First-principles data

According to HSE06@PBE, Zn6S5Se (P3m1) has a computed band gap of 2.76 eV.
According to HSE03, Hg5S2Se2Te (I-4m2) has a computed band gap of 0.00 eV.
According to r²SCAN, rhombohedral ZrSSe (R3m, rhombohedral) has a computed band gap of 0.28 eV. Experiment gives ZrSSe (alloy, P-3m1) a band gap of 1.32 eV (optical absorption).
At the PBE0@PBE level, orthorhombic Li2PdO2 (Immm, orthorhombic) ([010] axis strained uniaxially by -2.25%) shows a computed band gap of 3.83 eV.
At the PBE+D3(BJ) level, rhombohedral ordered AsSbS1.5Se1.5 (R3m, rhombohedral) (at p = 1 GPa) shows a computed band gap of 0.32 eV.
According to HSE06@PBE, hexagonal CdZn2Se3 (P63mc, hexagonal) has a computed band gap of 1.70 eV.
According to HSE, tetragonal ordered NaI0.5Br0.5 (P4/mmm, tetragonal) has a computed band gap of 4.92 eV.
At the HSE06@PBE level, rhombohedral lithium orthotellurate (R-3, rhombohedral) (biaxially strained by +3.6% in the (0001) plane) shows a computed band gap of 4.69 eV.